Q: What does HSE06 on r²SCAN geometries give for an O atom (bonded to 1 Ga and 2 Zn; 3.27 Å from the defect) at an O vacancy holding one H (charge -1; as H on metal; the missing O was bonded to 2 Ga and 2 Zn; nearest metals Ga at 1.3 Å, Zn at 1.8 Å, Zn at 2.1 Å, Zn at 3.2 Å and Zn at 3.4 Å) in a-GaZnO (Ga:Zn = 1:1) (remark: such values missed their lab check; a learned potential made the glass; metals trap two of the electrons, and in HSE06 such forms are almost never as stable as charge +1)?
A: The C_Q(¹⁷O) is 4.09 MHz.

Q: What does r²SCAN give for N on O's site next to N on O's site in InGaZnO4 in P2/m (with its cations ordered, in its lowest form at each charge) (remark: the supercell may bias an open shell's anisotropy; not checked against measurements)?
A: The lowest principal value of the elastic dipole tensor for q = -1, E<sub>F</sub> = E<sub>VBM</sub> (positive = expansive) is 1.1 eV, the intermediate principal value of the elastic dipole tensor (positive = expansive) for charge state -1, Fermi level at the VBM is 3.3 eV and the largest principal value of the elastic dipole tensor in charge state -1 with the Fermi level at the VBM (positive for lattice expansion) is 4.9 eV.

Task: estimate the LAK on r²SCAN geometries result for the O atom (of those within 4 Å) whose 1s level changes most at an O vacancy holding one H (charge +1) in a-GaZnO (Ga:Zn = 2:1) (remark: such values missed their lab check; a learned potential made the glass; some sites include a lasting rearrangement of the glass).
Answer: mean abs(C_Q) of ¹⁷O over 6 sites 4.44 MHz, 6-site minimum of the magnitude of C_Q = eQV_zz/h for O-17 2.36 MHz, maximum magnitude of the ¹⁷O quadrupolar coupling constant C_Q over 6 sites 6.09 MHz and ¹⁷O C_Q magnitude std. dev. (1σ, 6 sites) 1.51 MHz

Q: What does optB88-vdW//r²SCAN+rVV10 give for the reaction Mo(NtBu)2(NMe2)2 → Mo(NtBu)2(NMe2)* + NMe2* (Mo(NtBu)2(NMe2)2 = bis(tert-butylimido)bis(dimethylamido)molybdenum) at a full inhibitor layer of acetylacetone (enol) (bound by Hacac → C5H7O2* + ½ H2; 3.4 per nm²) on pristine TiN(100) (1.78 nm² cell) (remark: not checked against measurements; from a constrained structure, not a true saddle)?
A: The apparent activation energy relative to the separated reactants is 3.25 eV and the ΔE<sub>TS</sub> = E<sub>TS</sub>(with inhibitor) − E<sub>TS</sub>(without inhibitor), best site on each surface is 5.87 eV.

Task: estimate the transition-state theory on ωB97M-V//r²SCAN+rVV10 result for the reaction O-H* + MoF6 → O-MoF5* + HF (first ligand exchange) on hydroxyl-terminated α-Al<sub>2</sub>O<sub>3</sub>(0001), 15.3 bridging OH per nm² (1.37 nm² cell) (remark: r2SCAN+rVV10 missed its lab check on barriers).
Answer: lg(r/s⁻¹) per free surface site, gas → TS, 1 Torr, 400 °C 4.3, lg(k/s⁻¹), intermediate → TS, at 100 °C 10.2, lg(k/s⁻¹), intermediate → TS, at 200 °C 11.0, lg(k/s⁻¹), intermediate → TS, at 300 °C 11.5 and lg(k/s⁻¹), intermediate → TS, at 400 °C 11.8

Q: What does harmonic transition-state theory on rev-vdW-DF2 give for the reaction Mo(CH2CHCH2)Cp(CO)2* → Mo(CH2CHCH2)(CO)2* + (Cp)* on Mo(110) precovered with 2.9 CH2CHCH2 per nm² (1.75 nm² cell) (remark: this method missed its lab check on clean surfaces' barriers; the layer rearranges into a higher form than its reference, and a lower one may exist; the search may have missed a lower arrangement of the layer; a lower path may have been missed; only an estimate, as no saddle converged; may be too fast, as any rise to the separated fragments isn't counted; DFT didn't follow the whole path)?
A: The log10 of the unblocked reaction probability per gas-surface encounter at 300 °C (no blocking by the layer) is -8.0.

Q: What does rev-vdW-DF2 give for the surface reaction HI* + O* → OH* + I* on the Al/Sc-terminated Al<sub>3</sub>Sc(111) surface (remark: not checked against measurements)?
A: The energy of reaction with all species adsorbed separately is -0.71 eV.

Q: What does transition-state theory on HSE06-D3(BJ)//r²SCAN+rVV10 give for bis(ethylcyclopentadienyl)ruthenium adsorbed on a full inhibitor layer of butanethiol (bound by BuSH + OH* → C4H9S* + H2O; 3.0 per nm²), less one molecule per cell, on hydroxylated m-ZrO<sub>2</sub>(-111) surface (4.5 bridging OH/nm²) (1.33 nm² cell, gas at 10 Pa) (remark: not checked against measurements; with estimated vibrations)?
A: The log10(equilibrium coverage) of the molecularly adsorbed species at 250 °C, as a fraction of sites and with reactions neglected is -2.5.

Task: estimate the HSE06 on r²SCAN geometries result for an O atom (bonded to 1 In and 3 Zn at 1.91 to 2.18 Å) (the lower in coupling of 2 such) in a-InZnO (In:Zn = 1:2) (defect-free, quenched sample 1) (remark: such values missed their lab check; a learned potential made the glass; the sign means little, as η is near 1).
Answer: C_Q(¹⁷O) -1.50 MHz

Q: What does ωB97X-D3(BJ) give for the activated complex in the gas-phase protolytic reaction between TiBr<sub>4</sub> and CH<sub>3</sub>OH that yields Ti(CH<sub>3</sub>O)Br<sub>3</sub> and HBr (singlet path)?
A: The imaginary frequency ν‡ (absolute value) is 845 cm^-1 and the total Hirshfeld charge of the reactant 1 fragment is -0.09 e.

Q: What does rev-vdW-DF2 give for ScZn2 in P63/mmc (remark: not checked against measurements)?
A: The ΔH<sub>f</sub>(298 K), harmonic approximation is -0.357 eV atom⁻¹.

Task: estimate the r²SCAN result for a gallium-for-hafnium substitution (Ga<sub>Hf</sub>) in ordered Hf<sub>0.5</sub>Zr<sub>0.5</sub>O<sub>2</sub> in Pc (net spin 2 μB at charge +1 and 1 μB at charge 0, in a metastable form at charge +1) (remark: the same atoms are lower as another defect; one charge would lose its carrier to a band; such energies were too low in their lab check).
Answer: vertical emission energy for radiative capture of an electron by the defect in charge state +1 3.86 eV

Q: What does transition-state theory on optB88-vdW//r²SCAN+rVV10 give for the reaction C2H5S* + H2 → EtSH + H* at a full inhibitor layer of ethanethiol (bound by EtSH → C2H5S* + ½ H2; 6.1 per nm²) on bare (111) face of copper (1.48 nm² cell, gas at 10 Pa) (remark: r2SCAN+rVV10 missed its lab check on layers' densities and losses)?
A: The Arrhenius desorption energy E<sub>des</sub> of the gaseous product, T = 250 °C is 0.56 eV and the log10 k in s⁻¹ for the product desorption step at 250 °C is 11.3.

Q: What does RPBE//rev-vdW-DF2 give for the reaction BHF* → BF* + H* on Rh(211) (remark: not checked against measurements)?
A: The energy of reaction with all species adsorbed separately is -1.31 eV.

Task: estimate the r²SCAN-D4/SMD//B3LYP-D4 result for the aqueous cleavage of the Si-Br bond of Si(SiH3)3-Br (a cluster model of silicon after a halogen's etch) by H3PO4 (3 further explicit waters, etchant at 1 mol/L, associative path) (remark: this method missed its lab check; no saddle was found, so a constrained structure stands in for it).
Answer: free energy of the second transition state (Si–Br bond breaking) relative to the isolated reactants at 25 °C 50.7 kJ mol⁻¹

Task: estimate the GGA-PBEsol result for the Ag impurity on the (111) surface of Ni (nickel) in Fm-3m (unreconstructed, with the B step (close-packed, with a triangular microfacet), on the vicinal (332) surface with terraces 11.3 Å wide, one Ag per 7.3 Å of step, with Ag in place of a step-edge Ni atom) (remark: converged only to about 0.04 eV).
Answer: change in work function (Φ − Φ<sub>clean</sub>) -0.07 eV

Q: What does r²SCAN+rVV10 give for a parallel-aligned SnS<sub>2</sub> homobilayer with AbC/AbC registry (sites lettered from the bottom, anions in capitals) (remark: not checked against measurements)?
A: The valence band edge position E<sub>V</sub> relative to E<sub>vac</sub> above the slab (at 0.32 of the path from Γ to M) is -7.088 eV, the layer-resolved VBM weight (layer 1, numbered bottom to top) is 50 %, the layer-resolved VBM weight (layer 2, numbered bottom to top) is 50 %, the vacuum-aligned CBM at M (top-side vacuum reference) is -5.193 eV, the CBM weight on layer 1 from the bottom is 50 % and the CBM weight on layer 2 from the bottom is 50 %.

Q: What does r²SCAN give for a titanium-for-carbon substitution (Ti<sub>C</sub>) in beta-carborundum (charge +2, Ti relaxed off the site, like an interstitial beside a vacancy)?
A: The Ti self-force constant along the softest principal axis is 23.6 eV/Å², the intermediate principal value of the onsite force-constant tensor Φ<sub>ii</sub> of the titanium atom is 32.7 eV/Å² and the on-site IFC of Ti (stiffest axis) is 32.7 eV/Å².

Task: estimate the rev-vdW-DF2 result for (CH<sub>3</sub>)<sub>3</sub>CN* → CH<sub>3</sub>C(CH<sub>2</sub>)(CH<sub>3</sub>)N* + H* on N-precovered, Si-terminated tetragonal MoSi<sub>2</sub>(112) (7.3 N/nm²) (1.24 nm² cell) (remark: the layer has a lower arrangement that the search missed; the surface itself rearranges; may include a further rebuilding of the surface).
Answer: d<sub>TS</sub>(C-H), breaking bond 1.57 Å, TS imaginary mode frequency with a frozen slab (absolute value) 1139 cm^-1 and q<sub>Bader</sub>(ads) at the TS -1.82 e

Task: estimate the LAK with a full core hole on r²SCAN geometries result for an O atom (of a hydroxyl; neighbours In at 2.13 Å (which has 6 O), In at 2.27 Å (6 O), In at 2.30 Å (6 O); H at 1.003 Å; 1.0 Å from the defect) at interstitial H (charge +1; as a hydroxyl; nearest metals In at 2.5 Å, In at 2.7 Å, In at 2.7 Å, In at 2.9 Å and In at 3.0 Å) in a-InGaO (In:Ga = 3:1) (1 eV broadening, energy scale calibrated to ZnO's measured peak) (remark: such values missed their lab check; a learned potential made the glass; includes a lasting rearrangement of the glass).
Answer: O K-edge onset energy (σ = 0.25 Mb) 533.70 eV, normalized first moment of the O K-edge XAS spectrum over 528–548 eV 539.17 eV, E<sub>peak</sub> (O K-edge XAS, peak 1 of 2) 535.5 eV and O K-edge NEXAFS peak energy (2nd peak out of 2) 539.5 eV

Q: What does rev-vdW-DF2 give for dissociation of adsorbed C<sub>2</sub>H<sub>2</sub> into 2 adsorbed CH on the Al/Co-terminated CoAl(110) surface (remark: not checked against measurements)?
A: The energy of reaction with all species adsorbed separately is 0.31 eV.

Task: estimate the r²SCAN-D4//PBE0-D3(BJ) result for the gas-phase reaction W(PF3)6 → W(PF3)5 + PF3 (remark: this method missed its lab check).
Answer: BDE at 298 K 208.7 kJ mol⁻¹

Q: What does HSE give for a silver-for-titanium substitution (Ag<sub>Ti</sub>) in rutile titanium(IV) oxide?
A: The E<sub>ZPL</sub> (hole capture, initial charge -3) is 1.82 eV, the structural relaxation energy after a defect of charge -3 captures a hole is 0.78 eV, the average vibrational quantum for hole capture by a center of charge -3 is 76 meV, the HR factor S, lower limit (h⁺ capture, charge state -3) is 10.2, the crossing-point barrier for nonradiative multiphonon hole capture by the center in charge state -3 is 0.35 eV and the peak photon energy emitted if hole capture by the -3 charge state is radiative is 1.05 eV.

Task: estimate the CCSD(T)//ωB97X-D3(BJ) result for the electron-induced breakup of a free GeH(CF<sub>3</sub>) molecule into structurally rearranged Ge(CF<sub>3</sub>)⁺, a neutral hydrogen atom and 2 outgoing electrons (remark: not checked against measurements).
Answer: thermochemical threshold E<sub>th</sub>(0 K) 10.23 eV

Q: What does PBEsol ΔSCF on r²SCAN geometries give for an O atom (bonded to 1 Ti at 1.79 Å and 2 Al at 1.93 to 1.97 Å; 3.0 Å from the defect's centre; 1.9 Å into the amorphous Al2O3 from the electrode's outer plane) at O on N's site (in the electrode's outer plane) in a stack of amorphous Al<sub>2</sub>O<sub>3</sub> layer between (001)-oriented TiN electrodes with an additional 5.2 oxygen atoms per square nanometre (remark: atoms' shifts narrowly missed their lab check; one small model of the interface; the stack has a lower, rebuilt form)?
A: The defect-induced shift in the O 1s binding energy of the same atom is 0.08 eV, the O 1s chemical shift due to initial-state effects, relative to the same atom in the defect-free system is 0.07 eV and the core-hole screening contribution to the O 1s shift with respect to the same atom in the absence of the defect is 0.01 eV.

Task: estimate the HISS result for C on Si's site near the interface of nitrided SiO2 on 4H-SiC(11-20) (6.8 Å into the 4H-SiC from interface 2, at a site bonded to 4 C, Fermi level at the VBM of 4H-SiC, against graphite and Si) (remark: one site in one model; not checked against measurements).
Answer: E^f (q = 0) 4.08 eV

Task: estimate the B2GP-PLYP-D3(BJ)//ωB97X-D3(BJ) result for gaseous Rh(OAc)2 (name: bis(acetato)rhodium) (remark: not checked against measurements).
Answer: vertical IE 8.76 eV, vertical electron affinity (VEA) 1.66 eV, adiabatic electron affinity 1.74 eV and vertical detachment energy of the anion 1.92 eV

Q: What does RPBE on r²SCAN geometries give for the recoil ejection of Br from the surface of Si(111) with singly terminated top-layer atoms (5.2 per nm² carrying Br instead of H, any others keeping H) (kick along the outward normal to the Br atom, which has 1 Br-Si bond to the surface and is outermost, 1.15 nm² cell at 0 K) (remark: the same calculation in r2SCAN missed its lab check on differences between elements' cohesive energies)?
A: The energy to remove a neutral Br atom to infinity without relaxation is 3.11 eV.

Q: What does ωB97X-D3(BJ) give for gaseous [(AlH3)2]⁻ (doublet, rearranged, anion of: aluminium trihydride dimer)?
A: The Al-Al internuclear distance is 3.085 Å and the distance between the closest pair of aluminum and hydrogen atoms is 1.608 Å.

In experiments on Ru5Mg2B4 (Pbam), a = 8.376, b = 10, c = 2.954 Å (diffraction, on the paper's own axes).
Task: estimate the r²SCAN result for Ru<sub>5</sub>Mg<sub>2</sub>B<sub>4</sub> in Pbam (axes c < a < b).
Answer: cell parameter a 8.356 Å, unit-cell parameter b 9.995 Å and cell length c 2.947 Å

Task: estimate the r²SCAN+rVV10 result for SiH<sub>4</sub> on NH<sub>2</sub>-functionalized α-cristobalite SiO<sub>2</sub>(101) (4.9 NH<sub>2</sub> per nm²) (coverage 0.61 per nm², intact) (remark: the surface is metastable, as it has a lower form).
Answer: sum of the net atomic Bader charges over the adsorbate 0.00 e and adsorbate-induced shift of the vacuum level 0.21 eV

Q: What does ωB97M-V//ωB97X-D3(BJ) give for gaseous CH3CH2CH2CHCHCH2 (remark: not checked against measurements)?
A: The ionization energy (adiabatic) is 7.19 eV.